DFT results

## GaSi3Se (P-3m1)
r2SCAN+rVV10 results
mean atomic volume: 21.9 A^3/atom

## cubic O₇Sc₇Y (F4̄3m, cubic)
r2SCAN results
mean atomic volume: 12.2 A^3/atom

## Lu5CN4 (P4/nmm)
r2SCAN results
mean atomic volume: 13.5 A^3/atom

## rhombohedral As₂Nb₃Te₂ (R3̄m, rhombohedral)
optB86b-vdW results
mean atomic volume: 21.3 A^3/atom

## tetragonal Ba₃Bi₄O₁₂ (P4/mmm, tetragonal)
PBE0 results
mean atomic volume: 16.2 A^3/atom

## triclinic F₈OS (P1, triclinic)
HSE06+D3 results
mean atomic volume: 15.1 A^3/atom

## orthorhombic Ge₃Y₂ (Fmmm, orthorhombic)
r2SCAN results
mean atomic volume: 22.4 A^3/atom

## LiMg6Ga3 (P63mc)
PBEsol results
mean atomic volume: 20.1 A^3/atom

## orthorhombic CsGeLuO₄ (Pna2₁, orthorhombic)
r2SCANh results
mean atomic volume: 20.6 A^3/atom

## delafossite CuO₂Rh (R3̄m, rhombohedral)
r2SCAN results
mean atomic volume: 11.7 A^3/atom
lab value: volume = 11.71 Å³/atom (diffraction)

## rutile O₂Te
r2SCAN results
mean atomic volume: 14.5 A^3/atom
lab value: volume = 14.50 Å³/atom (diffraction)

## rhombohedral Cs₃Ge₃Hf₃O₁₆Ta (R3m, rhombohedral)
r2SCANh results
mean atomic volume: 21.2 A^3/atom

## tetragonal Ge₂O₇Sr₃ (I4/mmm, tetragonal)
r2SCAN results
mean atomic volume: 12.1 A^3/atom

## orthorhombic Ge₂La₃N₁₁Si₂Ti₂ (Pba2, orthorhombic)
r2SCAN results
mean atomic volume: 14.1 A^3/atom

## tetragonal Ge₂Sr (I4₁/amd, tetragonal)
r2SCAN results
mean atomic volume: 25.4 A^3/atom
lab value: Ge2Sr (P-3m1): volume = 25.11 Å³/atom (diffraction)

## ScRu2Ga (Fm-3m)
r2SCAN results
mean atomic volume: 14.8 A^3/atom

## tetragonal GeN₂Sr₃ (P4/mbm, tetragonal)
r2SCAN results
mean atomic volume: 21.9 A^3/atom

## Cs3K2SnP3 (P21/c)
r2SCAN+rVV10 results
mean atomic volume: 33.3 A^3/atom

## trigonal BrCu₄Ge₂HI₄ (P3̄m1, trigonal)
HSE06+D3 results
mean atomic volume: 24.4 A^3/atom

## cubic InNTi₃ (Pm3̄m, cubic)
r2SCAN results
mean atomic volume: 14.8 A^3/atom

## Fe2GaAs2 (Pm)
r2SCAN results
mean atomic volume: 18.4 A^3/atom

## orthorhombic CsN₂V (Immm, orthorhombic)
r2SCAN results
mean atomic volume: 22.9 A^3/atom

## rhombohedral GeNNa (R3m, rhombohedral)
HSE06+D3 results
mean atomic volume: 13.5 A^3/atom

## orthorhombic Hf₂N₄Zr (Cmcm, orthorhombic)
HSE06 results
mean atomic volume: 11.9 A^3/atom